{"compound": "ZrRb2Br5Cl", "space_group": "I4mm, #107", "method": "HSE", "formation energy from the elements [eV/atom]": -1.89}
{"compound": "Ta3B4", "space_group": "Immm, #71", "method": "r2SCAN+rVV10", "density of states within about 0.4 eV of the Fermi energy [states/eV per atom]": 0.260}
{"compound": "Sn7Si9", "space_group": "Cm, #8", "system": "B_Si center (site 3 of 9), 1 in 27", "method": "PET-MAD-S 1.6 (machine-learned potential)", "substitution energy E_sub [eV]": 0.57}
{"compound": "Zn4CdS5", "space_group": "Cm, #8", "system": "Cd_i^0 center, 30-atom cell", "method": "LDA", "calculated max. energy gap near EF [eV]": 0.916, "calculated electronic gap between occupied and empty levels [eV]": 0.787, "lab value": "Zn4CdS5 (alloy, F-43m): band gap = 3.25 eV (film, 190 nm, optical absorption)"}
{"compound": "CuGa5", "space_group": "I4/mcm", "system": "Ni substituting for Cu, 1 in 4", "method": "LAK", "density of states within about 0.4 eV of the Fermi energy [states/eV per atom]": 0.252}
{"compound": "CoIrTa", "space_group": "P6_3/mmc, #194", "system": "(10-10) surface plane, 14.6 Å film", "method": "HISS+SOC", "calculated band gap [eV]": 0.00}
{"compound": "Al2Cu4Sr3", "space_group": "C2/m, #12", "system": "(110) surface plane, 12.0 Å film", "method": "optB88-vdW", "calculated band gap [eV]": 0.00}
{"compound": "NbTeBr3", "space_group": "P2/c, #13", "system": "V_Br^0 center (site 1 of 3), 40-atom cell, from the pure elements", "method": "PET-OMat-S+D3(BJ) (machine-learned potential)", "E_form [eV]": 2.52}
{"compound": "ScCu5", "space_group": "F-43m", "system": "Ti substituting for Sc, 1 in 4", "method": "AM05", "remark": "doubtful: it includes the strain energy of another functional's geometry", "substitution energy E_sub [eV]": 0.83}
{"compound": "Bi2FeF8", "space_group": "C2/m, #12", "method": "BEEF-vdW", "calculated band gap [eV]": 0.53}
{"compound": "LaCN2Cl", "space_group": "P2_1/m, #11", "method": "r²SCAN", "atomic volume [Å³/atom]": 16.0, "lab value": "volume = 15.92 Å³/atom (diffraction)"}
{"compound": "NiPt2Co", "space_group": "I4/mmm, #139", "system": "(100) surface plane, 3.8 Å film", "method": "r²SCAN", "E_surf [J m⁻²]": 2.20}
{"compound": "Os2Sb2TeS", "space_group": "P-1, #2", "method": "MS-PBEl", "hole effective mass mh* harmonically averaged over directions [mₑ]": 0.616}
{"compound": "413 MAX phase AlTi4N3", "system": "Ta_Al center, 12.5% Ta", "method": "HSE", "calculated electronic gap between occupied and empty levels [eV]": 0.000}
{"compound": "2H-indium monoarsenide", "system": "Si_As center, 4.17% Si", "method": "HSE", "calculated max. energy gap near EF [eV]": 0.378, "calculated electronic gap between occupied and empty levels [eV]": 0.000, "lab value": "InAs (wurtzite, P63mc): band gap = 0.48 eV (nanostructure, 10 K, polarized photocurrent spectroscopy)"}
{"compound": "Pb3SnS4", "space_group": "Amm2", "system": "As substituting for S (next to 3 Pb and 2 Sn), 1 in 12", "method": "r2SCAN+rVV10", "substitution energy E_sub [eV]": 1.90}
{"compound": "Mg3Y3Zn2Al", "system": "(10-10) film, about 13 Å thick (on the ordered crystal's own axes)", "method": "r²SCAN", "density of states within about 0.2 eV of the Fermi energy [states/eV per atom]": 0.772}
{"compound": "Sn2S3Te", "space_group": "P1, #1", "method": "HSEsol", "density of states within about 0.4 eV of the Fermi energy [states/eV per atom]": 0.111}
{"compound": "Ba6Ru2N6O", "space_group": "R-3", "method": "HISS", "remark": "doubtful", "atomic volume [Å³/atom]": 21.2}
{"compound": "Al2Ir2La", "space_group": "P4/nmm, #129", "system": "(100) surface plane, 8.5 Å film", "method": "HSE", "calculated band gap [eV]": 0.00}
{"compound": "Ta4WMo", "system": "(110) film, about 9 Å thick, with Cr for the outermost W", "method": "HSE", "magnetic moment per atom [μB/atom]": 0.10}
{"compound": "Sn2Ir2Ba", "space_group": "Fddd, #70", "system": "(010) surface plane, 8.6 Å film", "method": "r²SCAN", "E_surf [J m⁻²]": 1.06}
{"compound": "Mg5SSe4", "space_group": "Immm, #71", "method": "HSE", "formation energy from the elements [eV/atom]": -1.43}
{"compound": "Ni4MnSi6", "space_group": "I-42m, #121", "method": "HSE", "magnetic moment per atom [μB/atom]": 0.39}
{"compound": "Li3NbO4", "space_group": "I4/mmm", "system": "(100) surface, 6.1 Å film", "method": "HSE", "calculated minimum direct band gap [eV]": 3.377}
{"compound": "L12 Pt3V", "system": "Zr_Pt center, 1 in 24", "method": "HSE", "substitution energy E_sub [eV]": -1.27}
{"compound": "NbY4N5", "space_group": "I4, #79", "system": "(110) surface plane, 15.8 Å film", "method": "r2SCAN+SOC", "density of states within about 0.2 eV of the Fermi energy [states/eV per atom]": 0.340}
{"compound": "1T-tantalum disulphide", "system": "2D form, 1 layer", "method": "rev-vdW-DF2", "WF [eV]": 5.25, "lab value": "TaS2 (P-3m1): work function = 5.2 eV"}
{"compound": "PtMg2SrSi", "space_group": "I4mm, #107", "system": "(100) surface plane, 6.6 Å film", "method": "r2SCAN+D3(BJ)", "density of states within about 0.2 eV of the Fermi energy [states/eV per atom]": 0.614}
{"compound": "WMg2SrN4", "space_group": "Pmn2_1, #31", "system": "V_Mg^0 center, 32-atom cell", "method": "GGA-PBEsol", "net spin magnetic moment per cell [μ_B]": 2, "largest single-site spin moment (m_max) [μ_B]": 0.204}
{"compound": "GaIn5N4As2", "space_group": "Cm, #8", "system": "Ga_i^0 center, 24-atom cell, from the pure elements", "method": "PET-OMAD-S (machine-learned potential)", "E_form [eV]": 2.09}
{"compound": "Sn3Si5CGe7", "space_group": "Cm, #8", "system": "V_Ge^0 center (site 1 of 7), 48-atom cell, from the pure elements", "method": "r²SCAN", "E_form [eV]": 1.38}